formula; space group; case; experiment; method; remark; result
ScInN2; P4/mmm; +1.2% uniaxial strain along [110]; -; PBEsol; -; "elastic strain energy 1.372 meV per atom; longitudinal stress in uniaxial tension (+) or compression (−) 3.018 GPa"
scheelite-type SrMoO4; -; +1% [001] uniaxial strain; unstrained SrMoO4 (I41/a): volume 14.64 Å³/atom (298 K, diffraction); PBE; -; volume per atom 15 Å^3/atom
Y2ScAlO6; P4/mmm; -; -; PBEsol; -; bulk modulus K 192 GPa
CoSe; P63/mmc; -3.6% [0001] uniaxial strain, lateral dimensions fixed; -; r2SCAN; without LO-TO splitting; highest optical phonon frequency at Γ 270 cm^-1
VW; Cmmm; -; -; PBE; -; "lattice parameter along the a axis 3.098 Å; cell length b 4.451 Å; cell parameter along the c axis 4.292 Å; volumetric mass density 13.18 g/cm^3; average nearest-neighbor distance 2.647 Å; smallest first-neighbour distance of tungsten 2.647 Å"
Ta2O5; Cmmm; +3% [100] uniaxial strain; -; PBE; -; "longest Ta–neighbour distance in the first coordination sphere 2.192 Å; avg. transverse strain εT -0.806 %"
Ge2SSe; -; two-dimensional crystal; -; WC; -; electron affinity χ 3.4 eV
BC2N; P2221; -2.4% biaxial strain in the (010) plane, other dimensions held; -; PBE; -; "lowest q = 0 optical phonon frequency ν_opt (minus sign if imaginary) 699.8 cm^-1; average ε∞ 5.574"
W2Co2CuAl3; Pmmm; +1.5% biaxial strain in the (100) plane; -; r2SCAN+rVV10; -; density of electronic states g(E) within roughly 0.2 eV on either side of the Fermi level 0.795 states/eV per atom
Ta2NbWC4; R3m; -; -; PET-MAD-S 1.6 (machine-learned potential); -; "isotropic shear modulus μ (Hill approximation) 143.8 GPa; Young's modulus (Voigt–Reuss–Hill average) 368.4 GPa; c11 459.6 GPa; c12 165.7 GPa; c13 214.0 GPa; c33 414.6 GPa"
MoSSe; P-6m2; at 2 gigapascals; -; PBE+D3(BJ); -; relative volume change -3.352 %
Zr3SiO8; Amm2; -; -; r2SCAN; -; "volumetric mass density 5.465 g/cm^3; average nearest-neighbor distance 1.912 Å; lattice parameter along the a axis 3.641 Å; cell length b 6.644 Å; cell parameter along the c axis 10.80 Å; mean bond length between the Si site and its 4 nearest neighbours 1.820 Å"